| formula | space group | system | method | result | experimental value |
|---|---|---|---|---|---|
| AgIn | Pm | - | r2SCAN | lattice parameter along the a axis 5.474 Å; cell length b 4.698 Å; c lattice constant 8.405 Å; density 8.824 g/cc; average nearest-neighbor distance 2.884 Å; interaxial angle β in the conventional cell 104.2 degrees | - |
| 8H-SZn | P6₃mc | - | PBEsol | lattice parameter along the a axis 3.787 Å; c lattice constant 24.77 Å; density 4.208 g/cc; average nearest-neighbor distance 2.319 Å | a = 3.82, c = 24.96 Å (8H); SZn (phase not stated): density = 4.09 g/cm³ (300 K) |
| S₅Se₃Sn₄ | Cm | -3.6% [010] uniaxial strain | PBEsol | lattice parameter along the a axis 12.96 Å; cell length b 7.149 Å; c lattice constant 7.475 Å; density 5.078 g/cc; average nearest-neighbor distance 2.590 Å; minimum distance from Se to its nearest neighbors 2.666 Å | - |
| GeSeSnTe | - | 2D slab, uniaxial ε = +2% along the shortest lattice translation | rev-vdW-DF2 | lattice parameter along the a axis 4.281 Å; cell length b 4.522 Å; average nearest-neighbor distance 2.730 Å; z_max − z_min of the atomic positions 8.705 Å; minimum distance from Ge to its nearest neighbors 2.543 Å; longest Ge–X distance (X = first-shell neighbor) 2.843 Å | - |
| Bi₃SbTe₆ | Pm | - | PBE+D3(BJ) | lattice parameter along the a axis 7.552 Å; cell length b 4.356 Å; c lattice constant 10.40 Å; density 7.575 g/cc; average nearest-neighbor distance 3.065 Å; interaxial angle β in the conventional cell 104.0 degrees | - |
| GeO₈Sn₃ | Immm | - | PBE | lattice parameter along the a axis 6.302 Å; cell length b 6.694 Å; c lattice constant 6.717 Å; density 6.527 g/cc; average nearest-neighbor distance 1.989 Å; minimum distance from O to its nearest neighbors 1.936 Å | - |
| In3Ga3WO12 | R3 | +1% biaxial strain in the (0001) plane | PBE | lattice parameter along the a axis 9.566 Å; c lattice constant 8.589 Å; density 6.803 g/cc; average nearest-neighbor distance 1.974 Å; minimum distance from In to its nearest neighbors 2.109 Å; longest In–X distance (X = first-shell neighbor) 2.563 Å | - |
| SnZnS2 | P-6m2 | at 0.5 GPa | rev-vdW-DF2 | lattice parameter along the a axis 3.821 Å; c lattice constant 16.84 Å; density 3.871 g/cc; average nearest-neighbor distance 2.436 Å; minimum distance from S to its nearest neighbors 2.237 Å; longest S–X distance (X = first-shell neighbor) 2.738 Å | - |
| F₂HP | P2₁2₁2₁ | (001) in-plane biaxial strain of +2% | r2SCAN+D3(BJ) | lattice parameter along the a axis 4.352 Å; cell length b 6.219 Å; c lattice constant 7.474 Å; density 2.298 g/cc; average nearest-neighbor distance 1.508 Å; minimum distance from F to its nearest neighbors 1.601 Å | - |
| CuGaO₂ | P3m1 | - | PBEsol | lattice parameter along the a axis 3.184 Å; c lattice constant 5.417 Å; density 5.770 g/cc; average nearest-neighbor distance 1.899 Å | CuGaO2 (R-3m): density = 6.034 g/cm³ (X-ray) |
| 2H-Ag | - | - | PBE | lattice parameter along the a axis 2.939 Å; c lattice constant 4.780 Å; density 10.02 g/cc; average nearest-neighbor distance 2.931 Å | a = 2.93, c = 4.79 Å (diffraction); Ag (Fm-3m): density = 10.5 g/cm³ (pure) |
| Al₂GaInP₄ | P3m1 | - | PBEsol | lattice parameter along the a axis 3.921 Å; c lattice constant 12.94 Å; density 3.493 g/cc; average nearest-neighbor distance 2.385 Å | - |
| Sb₂SeTe₂ | - | 2D slab | PBE | lattice parameter along the a axis 4.232 Å; average nearest-neighbor distance 2.974 Å; z_max − z_min of the atomic positions 7.282 Å | - |
| AsNbPTa | Pmm2 | (001) in-plane biaxial strain of -0.75% | r2SCAN | lattice parameter along the a axis 3.359 Å; cell length b 3.369 Å; c lattice constant 11.68 Å; density 9.544 g/cc; average nearest-neighbor distance 2.555 Å; minimum distance from As to its nearest neighbors 2.588 Å | - |
| Al₃Ni₂Tm | P6/mmm | - | PBE | lattice parameter along the a axis 8.955 Å; c lattice constant 4.055 Å | a = 9, c = 4.037 Å (HoNi2.6Ga2.4 type) |
| Sn2Ge2SSe3 | Pm | -1.2% uniaxial strain along [100] | rev-vdW-DF2 | lattice parameter along the a axis 4.314 Å; cell length b 4.035 Å; c lattice constant 11.39 Å; density 5.457 g/cc; average nearest-neighbor distance 2.607 Å; minimum distance from Ge to its nearest neighbors 2.438 Å | - |